Calculated properties

formula  space group  system  method  remark  result  experiment
Sr3BPO3  P63/mmc  lattice parameters set to Ba3BPO3 values  mBJ  -  theoretical smallest direct gap 3.023 eV  -
Cd2Ir3Zr2  R-3m  uniaxial [1-100] strain of -1.2%  PET-OMat-S (machine-learned potential)  -  lowest optical phonon at the zone centre (negative if imaginary) 64.85 cm⁻¹  -
W2TiMoS8  Pmm2  -  rVV10  -  density of states within about 0.4 eV of the Fermi level 0.306 states/eV per atom; shear modulus (Hill average) 32.28 GPa; Young's modulus (Hill average) 81.39 GPa; Poisson's ratio (Hill average) 0.261  -
ordered Cs0.5Li0.5Cl  P4/nmm  -  HSE06  -  lattice constant a 4.919 Å; lattice constant c 9.558 Å; density 3.026 g/cm³; mean distance to the nearest neighbour 2.690 Å  -
In3SbAs2  I-4m2  -  PBEsol+D3(BJ)  -  volume 29.2 Å³ per atom  -
Ta2BeNb3  R-3m  -  LDA  doubtful: it includes the strain energy of another functional's geometry  formation energy 0.18 eV per atom  -
WAl  Fd-3m  -  HSEsol  -  theoretical band gap 0.00 eV  -
ScLuLa6O2  Fm-3m  -  PBEsol  -  bulk modulus 61 GPa  -
Al3P2As  Pmm2  -  r²SCAN  without LO-TO splitting  highest zone-center phonon 456 cm⁻¹  -
In5As4Sb  I-4m2  -  rMGGAC  -  electron effective mass 0.07 electron masses  -
TaNb3AsBi3  Pmm2  -  HISS  -  density of states within about 0.2 eV of the Fermi level 0.182 states/eV per atom  -
VNbGaCrO8  Cm  -  PBEsol  -  longitudinal speed of sound in a polycrystal 5.959 km/s; transverse speed of sound in a polycrystal 3.321 km/s; elastic Debye temperature 481.9 K  -
tetragonal PtS  -  biaxial ε_∥ = -0.8%, (110) plane  r²SCAN  -  volume 18.6 Å³ per atom  unstrained PtS (P42/mmc): volume = 18.36 Å³/atom (diffraction)
Ba2Ga3Si  P6/mmm  -2% biaxial strain in the (11-20) plane  r²SCAN  -  lattice constant a 8.554 Å; lattice constant c 5.028 Å; density 5.263 g/cm³; mean distance to the nearest neighbour 2.807 Å; shortest distance from Ba to its first shell of neighbours 3.500 Å; longest distance from Ba to its first shell of neighbours 3.568 Å  -
CuRhMo  Imm2  -  RPA@r²SCAN  doubtful: it includes the strain energy of another functional's geometry  formation energy -0.03 eV per atom  -
SnPd2Ni  P4/mmm  -  r²SCAN  -  bulk modulus 173 GPa  -